DFT results

Q: What does r²SCAN give for Ba8InN4 in R-3m (in the unit cell of Sr8InN4)?
A: The calculated band gap is 0.00 eV.

Task: estimate the GFN1-xTB (tight binding) result for fluorite-type nickel disilicide (biaxially strained by +0.75% in the (001) plane).
Answer: volume 15.0 Å³/atom
In experiments on unstrained NiSi2 (Fm-3m), the volume is 13.17 Å³/atom (diffraction).

Q: What does PET-OMat-S (machine-learned potential) give for MgPbSSe in R3m (+1.2% uniaxial strain along [0001])?
A: The volume is 23.9 Å³/atom.

Task: estimate the r²SCAN result for Cu2Sb-type manganese aluminum germanide (biaxially strained by -2.25% in the (001) plane).
Answer: density of states within about 0.2 eV of the Fermi level 0.297 states/eV per atom, spin polarisation near the Fermi level 31.11 % and largest spin moment on one atom 2.263 μB
Experimentally, unstrained MnAlGe (P4/nmm) has an ordered moment of 1.4 μB (powder, for Mn, neutron diffraction).